Formula; Space group; System; experiment; Method; Remark; Result
monoclinic Sc6Fe3Zn3BC2; C2/m; -; -; GAM; doubtful: it includes the strain energy of another functional's geometry; formation energy 0.1 eV/atom
triclinic bismuth orthotantalate (BiTaO4); P-1; substitutional Cd on the Bi site (site 1 of 2), 1 in 4; undoped BiTaO4 (P-1): band gap = 3.06 eV (powder, UV-vis diffuse reflectance); DFT (PBEsol); doubtful: the moment doesn't fit the electron count, so bands are partly filled on this k-mesh; "calculated widest gap near the Fermi level 2.780 eV; calculated gap between filled and empty levels 0.000 eV"